Al6WO12 (#148) by HSE06 -> computed band gap E_g 4.61 eV
Ti2WGa (P4/mmm) by r2SCAN -> formation enthalpy -0.35 eV per atom
Ti4GaC2 (#63) by phonons alone in r²SCAN, at 300 K -> r2SCAN electron mean free path at room temperature 5.1 nm
ordered AlSb0.125As0.875 (#216) by r2SCAN -> r2SCAN phonon thermal conductivity in the a direction at room temperature from Boltzmann transport theory 57.19 W/(m K), lattice thermal cond. κ_latt ∥ b (T = 300 K, r2SCAN, Boltzmann eq.) 57.19 W/(m K), c-axis phonon thermal conductivity κ_ph at room temperature (Boltzmann transport equation, r²SCAN meta-GGA) 57.19 W/(m K), Λ at κ_cum/κ_L = 0.5 (r2SCAN phonon BTE, 300 K) 424.3 nm, average LTC at room temperature excluding isotope scattering, from r2SCAN Boltzmann transport calculations 57.84 W/(m K), four-phonon scattering fraction for heat-carrying modes at room temperature from the Boltzmann transport equation with r2SCAN 13.0 %
Zr9Re4P (P63/mmc), (21-30) surface by r2SCAN -> surface energy σ 1.97 J m⁻²
BiInO2 (#194) by r²SCAN+rVV10 -> shear modulus G 42 GPa, Young's modulus E 113 GPa
Cu3SbTe4 (#121) by Boltzmann equation in r²SCAN+rVV10 (remark: without scattering by electrons; metallic, and in good metals electrons carry most of the heat; the lattice part leaves out scattering by electrons, so may be too high) -> highest-to-lowest directional ratio of lattice thermal conductivity κ_l at room temperature obtained by solving the BTE with r2SCAN force constants 1.26, lowest directional κ_L at room temperature (r2SCAN, phonon BTE) 4.99 W/(m K), average κ_lat (r2SCAN+vdW, 300 K) 5.87 W/(m K); vs experiment: Cu3SbTe4 (phase not stated): thermal conductivity = 5 W/(m K) (300 K)
Al11O15N (#1) by r2SCAN -> maximum directional lattice thermal conductivity at room temperature from the Boltzmann transport equation with r2SCAN 30.19 W/(m K), κ_L(isotopically pure)/κ_L(natural) − 1 (r2SCAN, 300 K) 0.05 %
GdFeO3-type bismuth manganite, double counting: following, kelvin: 600 by PBEsol+DMFT at 600 K -> magnetic-ion contribution to the states at the poorer edge of the DMFT gap (0 if there is no gap or a wide band sets it) 0.00 %
Sc4SbS2 (Cmcm) by r²SCAN+rVV10 -> volume 20.2 Å3/atom
langbeinite-type Rb2Ca2Be3F12 by DD-RSH-CAM with spin-orbit coupling -> computed excess of the smallest direct bandgap over the fundamental bandgap at the DD-RSH-CAM level 0.00 eV
BiU2ON (#119) by r2SCAN -> ratio of the second-largest to the largest principal plasma energy 1, solar absorptivity of a planar surface 57 %, daylight transmittance at a film thickness of 200 nm 0.00 %, plasmonic FOM (−Re ε/Im ε) at 555 nm 0.00, reflectance at 555 nm 39 %, reflectance contrast between polarisations at 555 nm 6 points
cubic lanthanum aluminate, (110) face by r2SCAN (remark: may be polar) -> surface energy σ 4.56 J m⁻²
magnesium zirconate (#148), temperature: 300 by r2SCAN -> maximum directional lattice thermal conductivity at room temperature from the Boltzmann transport equation with r2SCAN 9.29 W/(m K), average LTC at room temperature excluding isotope scattering, from r2SCAN Boltzmann transport calculations 9.09 W/(m K), four-phonon scattering fraction for heat-carrying modes at room temperature from the Boltzmann transport equation with r2SCAN 4.2 %, Λ at κ_cum/κ_L = 0.5 (r2SCAN phonon BTE, 300 K) 61.2 nm, r2SCAN phonon thermal conductivity in the a direction at room temperature from Boltzmann transport theory 8.79 W/(m K), lattice thermal cond. κ_latt ∥ b (T = 300 K, r2SCAN, Boltzmann eq.) 8.79 W/(m K)
CdAl4As4S (R3m) by G0W0 with spin-orbit coupling -> computed band gap E_g 2.55 eV
Pd2AsTe (#187) by r2SCAN -> shear modulus G 21 GPa, Young's modulus E 59 GPa
L12 TaRh3 (#221), (110) face by r2SCAN -> electron work function 4.26 eV
Mo6ZnSi (#200) by r2SCAN -> magnetic moment per atom 0.00 μB per atom
hcp zinc, spin-paired calculation by r2SCAN -> formation enthalpy 0.00 eV per atom
1:2 ordered perovskite barium calcium niobate by r²SCANh -> volume 14.7 Å3/atom
SrSmCoO4 (#107) by HSE06 -> density 7.10 g/cm3, ΔE vs. competing phases 20 meV per atom
CdI2-type YbI2 (P-3m1) by r2SCAN -> volume 41.8 Å3/atom
Suzuki-type Na6MgBr8, (110) face by r2SCAN -> surface energy σ 0.26 J m⁻²
wolframite-type manganese tungstate by r²SCAN+U+rVV10 -> bulk elastic modulus 145 GPa; vs experiment: bulk modulus = 131 GPa (single crystal, high-pressure single-crystal diffraction of Macavei and Schulz)